With DFT-PBEsol, we obtain for monoclinic Ge2Sb2Se2Te3 (space group Cm, monoclinic) an atomic volume of 28.1 Å³ per atom. Calculations on gamma'-molybdenum monocarbide with PET-MAD-S 1.6 (machine-learned potential) yield an atomic volume of 10.4 Å³ per atom. Calculations on tetragonal ZrTi3O8 (space group P-4m2, tetragonal) (uniaxial strain ∥ [001]: +1.5%) with rigid-ion Morse (force field) yield an atomic volume of 12.3 Å³ per atom. With PET-OMAD-S+D3(BJ) (machine-learned potential), we obtain for tetragonal NaAlTe2 (space group I4/mcm, tetragonal) an atomic volume of 25.9 Å³ per atom. Calculations on tetragonal Na6PbO5 (space group I4mm, tetragonal) with DFT-PBE yield an atomic volume of 14.4 Å³ per atom. Experimentally, it has a volume of 13.72 Å³/atom (diffraction). Calculations on monoclinic InAl3AsP3 (space group Cm, monoclinic) with DFT (r2SCAN) yield an atomic volume of 22.3 Å³ per atom. Calculations on cubic LiIn (space group Pm-3m, cubic) with DFT-PBE yield an atomic volume of 19.6 Å³ per atom. When LiIn (Fd-3m) is measured, the volume is 19.53 Å³/atom (diffraction). Calculations on tetragonal MnIrGa2 (space group P4/mmm, tetragonal) with DFT-PBEsol yield an atomic volume of 13.4 Å³ per atom. Calculations on Janus SnSSe (space group P3m1, trigonal) (+1% (0001) biaxial strain) with PBEsol+D3(BJ) yield an atomic volume of 22.6 Å³ per atom. With MACE-MPA-0 (machine-learned potential), we obtain for hexagonal Cs6AuCuO2 (space group P-6m2, hexagonal) (-1% (0001) biaxial strain) an atomic volume of 38.8 Å³ per atom. Calculations on β-trisilicon tetranitride (space group P6_3/m, hexagonal) (-2.4% (10-10) biaxial strain) with DFT-PBEsol yield an atomic volume of 10.1 Å³ per atom. Experiment gives unstrained Si3N4 (P63/m) a volume of 10.39 Å³/atom (150 K, diffraction). With DFT-PBEsol, we obtain for tetragonal Hf2TiVN4 (space group P4mm, tetragonal) (under an applied pressure of 4 GPa) an atomic volume of 10.2 Å³ per atom.